Crystal, Symmetry, System, experiment, Method, Remark, Result
rhombohedral YSc2Ga2N5, "R-3m, No. 166", "neutral Y-on-Sc antisite defect (YSc), 30-atom supercell", -, DFT-r2SCAN, -, calculated maximum bandgap in the neighbourhood of the Fermi energy 1.382 eV; calculated energy gap between occupied and unoccupied states 1.382 eV
(010) orthorhombic CsNC surface, "Amm2, No. 38", film 11.5 angstroms in thickness, -, MACE-MPA-0 (machine-learned potential), -, surface formation energy 0.18 J/m^2
Sb4Se3Te3, -, "S substituting for Te (site 3 of 3) in a sheet, 1 in 6", -, HSE06@PBE, -, calculated maximum bandgap in the neighbourhood of the Fermi energy 0.820 eV; calculated energy gap between occupied and unoccupied states 0.820 eV
orthorhombic Si6C5Ge, "Pmm2, No. 25", "substitutional In impurity at the Si site (InSi) (site 3 of 4), site fraction 1/24", -, DFT-PBEsol, -, DOS within ~0.4 eV of EF 0.058 states/eV per atom
monoclinic MoSeTe, "Cm, No. 8", "atomically thin sheet, number of layers: 2", -, DFT-r2SCAN, -, calculated VBM–CBM gap 1.12 eV
rhombohedral ScAlO3, "R3c, No. 161", -, "ScAlO3 (perovskite, Pnma): longitudinal speed of sound = 10.08 km/s (isotropic aggregate value), transverse speed of sound = 5.72 km/s (isotropic aggregate value)", DFT-PBEsol, -, second-order elastic constant C33 251.1 GPa; second-order elastic constant C44 104.1 GPa; polycrystalline Poisson's ratio ν (Hill average) 0.269; polycrystalline longitudinal sound velocity 8.951 km/s; transverse sound velocity vt of the polycrystalline aggregate 5.029 km/s; ΘD (elastic) 779.9 K
rutile GeO2, P42/mnm, "neutral Li interstitial, 24-atom cell, O-rich", -, DFT-PBEsol, -, formation energy E_f 0.40 eV
rhombohedral AlBN2, "R3m, No. 160", -, -, DFT-PBEsol, -, V/N 8.2 Å^3/atom
tetragonal Mg3MnTe4, "P-4m2, No. 115", "neutral H interstitial (H_i), relative to the pure elements, supercell of 32 atoms", -, DFT (LDA), -, formation energy E_f 0.25 eV
orthorhombic Ti8CN3, "C222, No. 21", -, -, DFT-PBEsol, -, heat of formation -1.28 eV per atom
Sr2Co2O5, P4/mmm, "neutral Co vacancy (14-fold site), 36-atom cell", -, SCAN, -, total spin moment per cell 20.12 Bohr magnetons; highest spin moment of any atom 2.605 Bohr magnetons
(11-20) rhombohedral GeSnSTe surface, "R3m, No. 160", film 6.3 angstroms in thickness, -, DFT (LDA), -, calculated VBM–CBM gap 0.59 eV
(010) monoclinic IrPtSi2 surface, "P2_1/m, No. 11", film 5.3 angstroms in thickness, -, DFT-PBEsol, -, mean nearest-neighbor separation 2.350 Å; vertical distance between the film's topmost and bottommost nuclei 3.423 Å; minimum interatomic distance 2.313 Å
(010) monoclinic AlGa3N4 surface, "Cm, No. 8", film 7.9 angstroms in thickness, -, DFT-PBEsol, -, CBM depth below vacuum 3.87 eV
Rb3Bi, -, "(0001)-oriented slab, thickness ≈ 12 Å", -, DFT-PBE, doubtful: the gap is so narrow that the bands may be crossed or inverted, calculated VBM–CBM gap 0.07 eV
cubic ZnCd3Te4, "P-43m, No. 215", -, -, DFT-HSE06, doubtful: it includes the strain energy of another functional's geometry, mixing enthalpy with respect to F-43m ZnTe and F-43m CdTe 6.673 meV per atom
monoclinic Pt3Au2Cu, "C2/m, No. 12", -, -, DFT-PBEsol, -, heat of formation -0.04 eV per atom
cubic Si4Ge3C, "P-43m, No. 215", "substitutional Al impurity at the Si site (AlSi), site fraction 1/16", -, DFT-PBE, -, substitutional energy -0.04 eV
monoclinic SnPtSe4, "C2/m, No. 12", "atomically thin sheet, number of layers: 2", -, DFT (LDA), -, E_vac − E_VBM 5.56 eV
(001) Ni surface, -, film 8.7 angstroms in thickness, -, DFT-PBE, -, DOS within ~0.2 eV of EF 1.647 states/eV per atom; electron spin polarization in an energy window around EF -79.02 %; highest spin moment of any atom 0.713 Bohr magnetons
trigonal TaMoN2, "P-3m1, No. 164", -, -, DFT-PBEsol, -, DOS within ~0.2 eV of EF 0.393 states/eV per atom; average electron speed at the Fermi level 6.184 10⁵ m/s; polycrystalline shear modulus in the Voigt-Reuss-Hill approximation 228.5 GPa; aggregate Young's modulus Y (VRH) 567.0 GPa; second-order elastic constant C11 578.8 GPa; second-order elastic constant C12 238.9 GPa
monoclinic Fe3Ni4, "C2/m, No. 12", -, -, EAM (force field), -, polycrystalline shear modulus in the Voigt-Reuss-Hill approximation 98.15 GPa; aggregate Young's modulus Y (VRH) 257.1 GPa; polycrystalline Poisson's ratio ν (Hill average) 0.310; polycrystalline longitudinal sound velocity 6.304 km/s; transverse sound velocity vt of the polycrystalline aggregate 3.310 km/s; ΘD (elastic) 500.9 K
orthorhombic FeSb2, "Pnnm, No. 58", -, "a = 5.828, b = 6.533, c = 3.196 Å (300 K, synchrotron powder diffraction, on the paper's own axes), density = 8.27 g/cm³ (seinajokite, marcasite type)", DFT-PBEsol, -, lattice constant a 5.773 Å; cell length b 6.430 Å; lattice parameter c 3.118 Å; volumetric mass density 8.591 g cm⁻³; mean nearest-neighbor separation 2.526 Å; minimum interatomic distance 2.526 Å
monoclinic Mg2GaAl3O8, "Cm, No. 8", "neutral O vacancy (VO) (site 8 of 8), relative to the pure elements, supercell of 28 atoms", -, r2SCAN+D3(BJ), doubtful: it includes the strain energy of another functional's geometry, formation energy E_f 6.31 eV